First-principles data

We ran GGA-PBEsol on PtPdNi2Si4 (space group Pm, no. 6) (-2% (001) biaxial strain) and found that its density of states within about 0.2 eV of the Fermi level is 0.325 states/eV per atom. We ran PBE+D3(BJ) on AuInCl4 (space group C2/m) and found that its electron effective mass is 0.45 m_e. When Sc4C3N (space group Pm-3m, no. 221) is calculated with GGA-PBEsol, the formation energy is -0.7 eV/atom. We ran SevenNet-0 (machine-learned potential) on a 2D slab of GeSb2SeTe3 (ε_xx = +2%, other strain components zero, x ∥ shortest lattice vector) and found that its energy relative to the unstrained cell is 1.557 meV/atom and its uniaxial stress, positive in tension is 1.113 N/m. Experiment gives Sr (Fm-3m) a volume of 56.32 Å³/atom (diffraction). We ran GGA-PBEsol on Sr (space group C2/m, no. 12) and found that its volume is 52 Å³/atom. We ran LAK on B2 CoGa (space group Pm-3m, no. 221) and found that its density of states within about 0.2 eV of the Fermi level is 0.577 states/eV per atom and its mean Fermi velocity is 2.452 10⁵ m/s. When CrRuCl6 (space group R3, no. 146) is calculated with GGA-PBE, the density of states within about 0.2 eV of the Fermi level is 0.792 states/eV per atom, the spin polarisation near the Fermi level is 98.63 % and the largest spin moment on one atom is 3.118 μB. When SnSi4Ge5 (space group R3m, no. 160) (-1% (11-20) biaxial strain) is calculated with GGA-PBE, the strain normal to the (11-20) plane is 0.554 %.